First-principles data

Crystal & Symmetry & Case & lab value & Method & Remark & Result \\
\hline
LiFePO$_4$ & R-3 & +4.5% (0001) biaxial strain, out-of-plane dimension fixed & unstrained LiFePO4 (orthorhombic olivine, Pnma): saturation moment per atom 0.6286 μB (single crystal, in a saturating field, 5 K, pulsed-field magnetization) & DFT (PBE) & not the ground state & net magnetic moment μ 0.00 μ_B/atom \\
Ga$_3$P$_2$Sb & I-4m2 & -4.5% isotropic strain within the (110) plane & Ga3P2Sb (alloy, F-43m): band gap 1.65 eV (film) & HSE06@PBE & - & calculated minimum direct energy gap 0.912 eV \\